{"compound": "Bi5SbSe2Te7", "space_group": "P3m1, No. 156", "system": "+0.5% biaxial strain in the (0001) plane", "method": "GFN1-xTB (tight binding)", "energy difference ΔE with respect to the unstrained lattice [meV per atom]": 0.251, "⟨σ∥⟩ (tension positive) [GPa]": 0.280}
{"compound": "Sn8AuSb", "space_group": "C222, No. 21", "system": "+0.75% biaxial strain in the (001) plane", "method": "DFT (PBE)", "density of states N(E) averaged over approximately EF ± 0.2 eV [states/eV per atom]": 0.494, "energy difference ΔE with respect to the unstrained lattice [meV per atom]": 0.631, "⟨σ∥⟩ (tension positive) [GPa]": 0.458}
{"compound": "CuRh2Se4", "space_group": "Fd-3m", "system": "+1.6% biaxial strain in the (001) plane", "method": "DFT (PBEsol)", "density of states N(E) averaged over approximately EF ± 0.4 eV [states/eV per atom]": 0.450, "energy difference ΔE with respect to the unstrained lattice [meV per atom]": 4.083, "⟨σ∥⟩ (tension positive) [GPa]": 2.136}
{"compound": "rhombohedral BiBa2SbO6", "system": "+1.6% biaxial strain in the (10-10) plane", "method": "HSE06@PBE", "calculated smallest valence-to-conduction band gap at the same k-point [eV]": 4.016}
{"compound": "titanium carbide", "space_group": "Fm-3m, No. 225", "system": "on the lattice of VC", "method": "PET-MAD-S 1.6 (machine-learned potential)", "remark": "without LO-TO splitting", "highest optical phonon frequency at Γ [cm⁻¹]": 616}
{"compound": "PtNa4O4", "space_group": "I4/m, No. 87", "method": "revPBE", "remark": "doubtful: it includes the strain energy of another functional's geometry", "heat of formation [eV per atom]": -1.1}
{"compound": "zirconium germanate", "space_group": "Cmmm, No. 65", "system": "at 4.5 GPa", "method": "PW91", "calculated smallest valence-to-conduction band gap at the same k-point [eV]": 1.418}
{"compound": "zincblende magnesium sulfide", "method": "AM05", "remark": "without LO-TO splitting", "highest optical phonon frequency at Γ [cm⁻¹]": 328, "lab value": "MgS (Fm-3m): highest zone-centre phonon = 240 cm⁻¹ (infrared spectroscopy)"}
{"compound": "AlGa2Sb3", "space_group": "Imm2, No. 44", "method": "GLLB-SC", "calculated band-gap energy [eV]": 0.6}
{"compound": "Al3AsSb2", "space_group": "I-4m2, No. 119", "method": "PET-OMAD-S (machine-learned potential)", "volume [Å^3/atom]": 27}
{"compound": "antimony tetroxide", "space_group": "P4_2/mnm, No. 136", "method": "hybrid DFT (HSE06)", "calculated band-gap energy [eV]": 0.0, "lab value": "SbO2 (phase not stated): optical gap = 2.95 eV (UV spectroscopy)"}
{"compound": "Cd4Sn2Se3Te3", "space_group": "P3m1, No. 156", "method": "DFT-LDA", "heat of formation [eV per atom]": -0.2}